DFT results

Within DFT-HSE06, RbIO3 (R3m) is found to have a calculated direct band gap of 3.78 eV. Experiment gives it an optical gap of 4.0 eV (at an unstated temperature). cubic perovskite RbMgF3 was studied in DFT-HSE06, where its calculated direct band gap equals 9.86 eV. KSb (potassium antimonide) (P2_12_12_1) was studied in r²SCAN+rVV10, where its calculated direct band gap equals 0.90 eV. When KSb (P21/c) is measured, the band gap is 0.9 eV. SrNiCo2O6 (strontium nickel cobalt oxide) (C2/m) was studied in r²SCAN+U, where its calculated direct band gap equals 1.79 eV. Within r²SCAN+rVV10, CaSn2F6 (P1) is found to have a calculated direct band gap of 3.85 eV. Within DFT-HSE06, CaHfN2 (calcium hafnium nitride) (P4/nmm) is found to have a calculated direct band gap of 2.89 eV, a theoretical density of 6.51 g/cm³ and an energy relative to competing phases of 200 meV atom⁻¹. AgAuSe (Cmcm) was studied in DFT-HSE06, where its calculated direct band gap equals 1.29 eV and its theoretical density equals 8.54 g/cm³. RbNaZnTe2 (rubidium sodium zinc telluride) (Cccm) was studied in DFT-HSE06, where its calculated direct band gap equals 2.74 eV. Within DFT-HSE06, AsPS3 (C2) is found to have a calculated direct band gap of 2.71 eV. Within DFT-HSE06, Cs2ZrH4F2 (I4/mmm) is found to have a calculated direct band gap of 3.08 eV. Within DFT-HSE06, PbBrCl3 (P2_1/c) is found to have a calculated direct band gap of 3.20 eV. Within DFT-HSE06, Na3MoO3N (Cm) is found to have a calculated direct band gap of 4.98 eV. alpha-MgCl2 was studied in DFT-HSE06, where its calculated direct band gap equals 6.97 eV. Experiment gives it a band gap of 9.2 eV. Within DFT-HSE06, Hg3W7As2S12 (P1) is found to have a calculated direct band gap of 1.91 eV, a theoretical density of 5.95 g/cm³ and an energy relative to competing phases of 28 meV atom⁻¹. Within DFT-r2SCAN, Co8S9Cl60 (P3) is found to have a calculated direct band gap of 1.67 eV. Within DFT-HSE06, LiCuF4 (I4/mcm) is found to have a calculated direct band gap of 3.72 eV.